K2MnTe2 (Ibam)
functional: r2SCAN
net magnetic moment: 0.0 μB/atom

zinc-blende MnSe (F-43m)
functional: r2SCAN
density: 4.46 g/cm³
energy above competing phases: -204 meV/atom
cohesive energy: 3.82 eV/atom
experiment: MnSe (Fm-3m): cohesive energy = 680 kJ/mol, or 3.52 eV per atom (heats of formation); MnSe (cubic, Fm-3m): density = 5.59 g/cm³ (288 K)

O2SrZn (P4/nmm)
functional: r2SCAN
volume: 16 Å³/atom
experiment: O2SrZn (Pnma): volume = 13.90 Å³/atom (diffraction)

K6BeMoO3F8 (P3m1)
functional: r2SCAN
net magnetic moment: 0.0 μB/atom